First-principles data

| crystal | space group | system | theory | remark | result | expt. |
|---|---|---|---|---|---|---|
| ScTiCuGa | P4mm | - | PBEsol | - | ⟨ρλ⟩ (orientational average) 15.73 10⁻¹⁶ Ω m²; basal-plane ρλ 13.61 10⁻¹⁶ Ω m²; ρ_0 × λ (∥ c) 22.84 10⁻¹⁶ Ω m²; VRH Poisson's ratio 0.339; longitudinal wave velocity of the polycrystalline aggregate 5.265 km s⁻¹; polycrystalline shear wave velocity 2.598 km s⁻¹ | - |
| SrMgAl4 | P6/mmm, hexagonal | +2% uniaxial strain along [11-20] | PBEsol | - | theoretical band gap 0.00 eV | - |
| Ti3RuCN | Imm2 | - | LDA | - | D(E) averaged from about 0.2 eV below to about 0.2 eV above E_F 0.746 states/eV per atom | - |
| BaSe3 | P4/mbm, tetragonal | - | PBEsol | doubtful | electron effective mass m* 0.21 m0 | - |
| TiTe2 | R3m, rhombohedral | - | rVV10 | - | lowest ω_opt(Γ) (< 0 if imaginary) 63.97 1/cm | - |
| Ru3Ni | P-6m2, hexagonal | - | r2SCAN | - | V/N 12.9 Å3/atom | - |
| InGa6N5As2 | R3m, rhombohedral | - | PBEsol | - | D(E) averaged from about 0.4 eV below to about 0.4 eV above E_F 0.124 states/eV per atom | - |
| Sc3Cu2Zn | P4/mmm, tetragonal | -1% uniaxial strain along [110] | PBEsol | - | lowest ω_opt(Γ) (< 0 if imaginary) 102.2 1/cm | - |
| SnO2 | Cc, monoclinic | - | HSE06 | - | theoretical band gap 3.94 eV | SnO2 (P42/mnm): band gap = 3.5 eV (n-type electrode) |
| BN | F-43m | +1% uniaxial strain along [001] | r²SCAN+D3(BJ) | - | E(ε) − E(0) 1.397 meV/atom; tension-positive uniaxial stress 7.684 GPa | - |
| NaInO2 | P63/mmc, hexagonal | - | r2SCAN | - | low-frequency dielectric constant 10.1 | - |
| Sc2InS | R3m, rhombohedral | - | mBEEF | - | V/N 21.1 Å3/atom | - |
| Ti6Al2N | Fm-3m, cubic | - | r²SCAN+D3(BJ) | - | V/N 14.8 Å3/atom | - |
| ordered In0.2Al0.8P0.8Sb0.2 | R3m, rhombohedral | on the lattice of InAl4P4As | BEEF-vdW | - | theoretical lowest direct band-gap energy E_dir 0.832 eV | - |
| Na2SrPbCl6 | R3, rhombohedral | - | rev-vdW-DF2 | doubtful: it includes the strain energy of another functional's geometry | heat of formation -1.96 eV atom⁻¹ | - |
| AuGaSSe | Cm, monoclinic | - | optB88-vdW | - | D(E) averaged from about 0.2 eV below to about 0.2 eV above E_F 0.237 states/eV per atom | - |
| ordered Ti2In0.5Al0.5 | P-6m2, hexagonal | - | MACE-MPA-0 (machine-learned potential) | - | V/N 17.6 Å3/atom | - |
| ordered Cd0.25Zn0.75Te | P-4m2, tetragonal | -0.8% biaxial strain in the (001) plane | SevenNet-0 (machine-learned potential) | - | V/N 31.0 Å3/atom | - |
| Ag3AuSe2 | R32, rhombohedral | - | LDA | - | electron effective mass m* 0.37 m0 | - |
| Cs2SeCl4Br2 | I4/mmm, tetragonal | -3% biaxial strain in the (001) plane | HSE06 | - | theoretical lowest direct band-gap energy E_dir 3.212 eV | - |
| MoNiAl2 | P4mm | - | HSE06 | doubtful: it includes the strain energy of another functional's geometry | heat of formation -0.13 eV atom⁻¹ | - |
| scheelite-type BaMoO4 | I41/a | +1.6% uniaxial strain along [100] | r2SCAN | - | low-frequency dielectric constant 9.5 | unstrained BaMoO4 (I41/a): static permittivity = 8.6 (polycrystal, microwave dielectric measurement) |
| RbGaSbH | P3m1, trigonal | - | SevenNet-0+D3(BJ) (machine-learned potential) | - | G_VRH 11.28 GPa; polycrystalline Young's modulus (Hill) 29.70 GPa; second-order elastic constant C11 44.06 GPa; second-order elastic constant C12 19.20 GPa; second-order elastic constant C13 19.18 GPa; second-order elastic constant C33 40.35 GPa | - |
| NaSe | R3m, rhombohedral | - | HSE06 | - | V/N 26.0 Å3/atom | - |